C2H10N2S4W (P212121): calculated and measured properties

Volume. Measurements give 12.54 Å³/atom (293 K, diffraction). Calculations give 12.26 Å³/atom with r2SCAN+rVV10.